First-principles data

r2SCAN gives Pu2O(PO4)2 (Cmce) an atomic volume of 15 Å3/atom.
r2SCAN gives Pb₂OClF (Cmme) an atomic volume of 21 Å3/atom. As measured, it has a volume of 20.66 Å³/atom (diffraction).
r2SCAN predicts that Y3ZnGa12 (P4/mmm) has an atomic volume of 19 Å3/atom.
r2SCAN gives Sc₁₂TiIn₃ (P4/mmm) an atomic volume of 23 Å3/atom.